DFT results

Measurements on bulk GaP (zinc blende, F-43m) find a band gap of 2.34 eV (10 K).
Q: What does r2SCAN give for the (110) face of zinc-blende gallium monophosphide (9.6 Å film)?
A: The calculated energy band gap is 1.22 eV.

Q: What does r2SCAN+rVV10 give for the (001) face of ytterbium silicide YbSi in No. 63 (7.7 Å film) (remark: doubtful: it includes the strain energy of another functional's geometry)?
A: The specific surface energy is 1.17 J m⁻².

Q: What does WC give for TiSnO4 in I41/a?
A: The ΔE_f is -2.30 eV atom⁻¹.

Task: estimate the PBE result for the (110) face of intermetallic TaWMo2 in No. 225 (9.1 Å film).
Answer: work function Φ 4.58 eV

In the lab, TiSi (orthorhombic, Pnma) shows a formation enthalpy of -39.2 kcal/mol.
Q: What does PBEsol give for titanium monosilicide in No. 65?
A: The ΔE_f is -0.61 eV atom⁻¹.

Q: What does r2SCAN give for a neutral Sn-on-Nb antisite defect in cubic niobium-three-tin (32-atom cell, Nb-rich)?
A: The defect formation enthalpy ΔH_f is 1.29 eV.

Task: estimate the AM05 result for neutral N at an interstitial site in intermetallic WRh3 in No. 194 (under +1% of biaxial strain in the (0001) plane, 24-atom cell).
Answer: electronic density of states near the Fermi level (within about 0.4 eV) 0.772 states/eV per atom

Task: estimate the LDA result for NbSSe in No. 164.
Answer: electronic density of states near the Fermi level (within about 0.2 eV) 0.898 states/eV per atom

Task: estimate the r2SCAN result for the (010) face of MnP-type palladium monosilicide in No. 62 (3.4 Å film) (remark: doubtful: it includes the strain energy of another functional's geometry).
Answer: specific surface energy 1.42 J m⁻²

In the lab, P3N5 (amorphous) shows an optical gap of 5.1 eV (film, approximate value).
Q: What does WC give for the (100) face of gamma-phosphorus(V) nitride in No. 44 (3.9 Å film) (remark: doubtful: the gap is so narrow that the bands may be crossed or inverted)?
A: The calculated energy band gap is 0.06 eV.

Q: What does r2SCAN give for the barium titanium tin oxide Ba2TiSnO6 in No. 225 (remark: doubtful: the result may have an error that comes from the set-up or the analysis)?
A: The electron effective mass m* is 0.81 mₑ.

In experiments on Al2O3 (R-3c), the mean surface energy is 1 J/m² (from equilibrium with liquid nickel, sessile drop).
Task: estimate the PBE result for the (0001) face of alpha-aluminum(III) oxide (8.7 Å film) (remark: doubtful: it includes the strain energy of another functional's geometry).
Answer: specific surface energy 1.64 J m⁻²

Q: What does PET-OMat-S (machine-learned potential) give for the (010) face of hafnium platinum silicide HfPtSi in No. 62 (7.7 Å film)?
A: The specific surface energy is 2.13 J m⁻².

Task: estimate the r2SCAN result for GaAlNAs in No. 156.
Answer: electronic density of states near the Fermi level (within about 0.4 eV) 0.076 states/eV per atom

As measured, P (white, I-43m) has a shear modulus of 1.77 GPa and a Young's modulus of 4.61 GPa.
Task: estimate the r2SCAN+D3(BJ) result for A7 elemental phosphorus in No. 166 (remark: doubtful: differences from other cells or methods may come from unequal k-meshes, smearings or other settings).
Answer: modulus of rigidity (Hill average) 72.97 GPa, polycrystalline Young's modulus (Hill) 161.5 GPa, C11 210.3 GPa, C12 63.17 GPa, C13 19.72 GPa and C33 77.96 GPa

Q: What does r2SCAN+D3(BJ) give for a Br atom occupying a Se lattice site in SiSeS in No. 50 (1 in 16) (remark: doubtful: it includes the strain energy of another functional's geometry)?
A: The ΔE_sub is 0.84 eV.

Q: What does LDA give for a Bi atom occupying a Si lattice site in WSiC2 in No. 186 (25% Bi)?
A: The electronic density of states near the Fermi level (within about 0.4 eV) is 0.319 states/eV per atom.

In the lab, Sc (P63/mmc) shows a = 3.309, c = 5.268 Å (hcp).
Q: What does PBEsol give for alpha-scandium?
A: The unit cell dimension a is 3.276 Å and the c is 5.083 Å.

Task: estimate the LDA result for the (010) face of CsNC in No. 38 (11.5 Å film).
Answer: ionisation energy 5.93 eV

Q: What does r2SCAN+rVV10 give for a (0001) film of RhPd2 (about 14 Å thick ({111} on the underlying cubic axes), with Ni for the outermost Pd)?
A: The total magnetic moment per atom is 0.85 Bohr magnetons per atom.

In the lab, undoped LiBr (NaCl structure, Fm-3m) shows a band gap of 7.95 eV.
Task: estimate the HSE06@PBE result for a Cl atom occupying a Br lattice site in rock-salt lithium bromide (1 in 16).
Answer: calculated maximum gap around the Fermi energy 6.291 eV and calculated HOMO-LUMO energy gap ΔE_HL 6.291 eV

Q: What does SCAN give for the iridium platinum oxide IrPtO4 in No. 65?
A: The electronic density of states near the Fermi level (within about 0.4 eV) is 0.329 states/eV per atom, the spin polarization near the Fermi level is -28.20 % and the largest atomic spin magnetic moment is 0.536 μB.

Task: estimate the PET-OMat-S (machine-learned potential) result for a neutral C vacancy (site 1 of 2) in tin monocarbide in No. 186 (32-atom cell, C-rich).
Answer: defect formation enthalpy ΔH_f 0.33 eV

Task: estimate the r2SCAN+D3(BJ) result for In2SeS in R3m.
Answer: directionally averaged hole effective mass (harmonic mean) 0.282 mₑ